{"formula": "tetragonal O4WY", "sg": "I41/a, #88", "xc": "PET-MAD-S 1.6 (machine-learned potential)", "cell volume per atom [Å3/atom]": 13}
{"formula": "monoclinic SSe3SnTi", "sg": "Cm, #8", "case": "biaxially strained by +2% in the (100) plane", "xc": "rev-vdW-DF2", "cell volume per atom [Å3/atom]": 24}
{"formula": "D022 Pt3V", "case": "biaxially strained by -1.5% in the (100) plane", "xc": "DFT (r2SCAN)", "cell volume per atom [Å3/atom]": 15, "measured": "unstrained Pt3V (I4/mmm): volume 14.58 Å³/atom (diffraction)"}
{"formula": "Y2RuZnC", "sg": "P4/mmm", "case": "-1% biaxial strain in the (100) plane", "xc": "DFT (PBEsol)", "cell volume per atom [Å3/atom]": 18}